| Compound | Space group | System | Functional | Remark | VRH Poisson's ratio | vL (polycrystal) [km s⁻¹] | Isotropic aggregate VS [km s⁻¹] | Elastic-constant Debye temperature TD [K] | observed |
|---|---|---|---|---|---|---|---|---|---|
| BiTlMg | F-43m, cubic | - | DFT-PBEsol | - | 0.306 | 2.703 | 1.428 | 154.1 | - |
| CaF2 | Fm-3m | - | DFT-PBEsol | - | 0.291 | 6.630 | 3.599 | 505.2 | Poisson's ratio = 0.28 (fluorite), longitudinal speed of sound = 6.68 km/s (fluorite, isotropic polycrystal average), transverse speed of sound = 3.665 km/s (fluorite, 295.5 K, Hill average of single-crystal constants, pulse ultrasonic), Debye temperature = 474 K (representative value) |
| Ni5Ta | F-43m, cubic | - | hybrid DFT (HSE06) | - | 0.295 | 5.851 | 3.156 | 464.6 | - |
| Ba3AlO | Pm-3m | - | DFT-PBEsol | - | 0.289 | 3.544 | 1.932 | 203.8 | - |
| SnPtNb6 | Pm-3, cubic | - | DFT-PBEsol | - | 0.344 | 5.272 | 2.567 | 330.8 | - |
| AlN | F-43m | - | DFT (r2SCAN) | - | 0.240 | 10.93 | 6.386 | 965.6 | AlN (P63mc): Poisson's ratio = 0.25 (ceramic, hot-pressed), longitudinal speed of sound = 10.4 km/s (single crystal, thickness extensional mode), transverse speed of sound = 6.27 km/s (ceramic, hot pressed, 1% porosity); AlN (wurtzite, P63mc): Debye temperature = 950 K (0 K, calorimetric) |
| FeBa2SbO6 | Fm-3m, cubic | - | hybrid DFT (HSE06) | not the ground state | 0.259 | 6.375 | 3.637 | 508.9 | - |
| Fe | Fm-3m, cubic | - | DFT (r2SCAN) | doubtful | 0.256 | 7.743 | 4.434 | 682.2 | Fe (Im-3m): transverse speed of sound = 3230 m/s (from measured elastic properties), Debye temperature = 464 K (single crystal, from elastic constants, from literature single-crystal elastic constants); Fe (phase not stated): longitudinal speed of sound = 5950 m/s (polycrystal, 293 K, isotropic, unbounded solid); Fe (α, Im-3m): Poisson's ratio = 0.28 (293 K) |
| ZrTiSi2 | Amm2 | - | DFT-PBEsol | - | 0.243 | 7.384 | 4.301 | 563.9 | - |
| CoRuTa6 | Pm-3, cubic | - | DFT-PBEsol | - | 0.305 | 4.885 | 2.587 | 339.7 | - |
| MgZrRhAl | F-43m | - | DFT-PBEsol | - | 0.310 | 5.814 | 3.049 | 400.0 | - |
| CsCl-type CsI | - | at 0.5 gigapascals | DFT (LDA) | - | 0.259 | 2.579 | 1.470 | 140.2 | CsI (CsCl structure, Pm-3m) at ambient pressure: longitudinal speed of sound = 2.212 km/s (polycrystal, derived from elastic constants and density, VRH average); CsI (CsCl type, Pm-3m) at ambient pressure: transverse speed of sound = 1.276 km/s (286 K, Hill average of single-crystal elastic constants, ultrasonic pulse); CsI (Pm-3m) at ambient pressure: Debye temperature = 124 K (single crystal); CsI (cubic, Pm-3m) at ambient pressure: Poisson's ratio = 0.27 (293 K, polycrystal average from single-crystal data) |
| M'-TaLuO4 | P2/c, monoclinic | - | PET-OMAD-S (machine-learned potential) | - | 0.307 | 4.575 | 2.416 | 346.8 | - |
| GaY3O | Pm-3m, cubic | - | BEEF-vdW | - | 0.263 | 5.136 | 2.913 | 349.7 | - |
| WIr3O8 | Immm, orthorhombic | - | DFT-PBEsol | - | 0.363 | 5.946 | 2.759 | 419.2 | - |
| ZrAgAu4 | F-43m | - | DFT-PBEsol | - | 0.365 | 3.855 | 1.777 | 226.3 | - |
| Mo2CoP | Amm2 | - | DFT-PBEsol | - | 0.363 | 6.522 | 3.027 | 431.3 | - |
| Li3SbO4 | P-43n, cubic | - | DFT (r2SCAN) | - | 0.336 | 4.903 | 2.438 | 366.4 | - |
| Ca6HfSe8 | Fm-3m | - | MACE-MPA-0 (machine-learned potential) | - | 0.228 | 4.361 | 2.590 | 281.6 | - |
| W2MoTa | Fm-3m, cubic | - | DFT-PBEsol | - | 0.309 | 5.199 | 2.733 | 361.0 | - |
| ZnCuPt2 | Pmmm, orthorhombic | - | DFT-PBEsol | - | 0.355 | 4.389 | 2.080 | 291.9 | - |
| PdCoFe2 | Cmmm, orthorhombic | - | DFT-PBEsol | - | 0.323 | 5.747 | 2.936 | 426.7 | - |
| MgLu3O | Pm-3m | - | DFT-PBEsol | - | 0.220 | 4.067 | 2.436 | 295.1 | - |
| Hf3GeO8 | P-43m, cubic | - | DFT-PBEsol | - | 0.323 | 6.259 | 3.200 | 488.1 | - |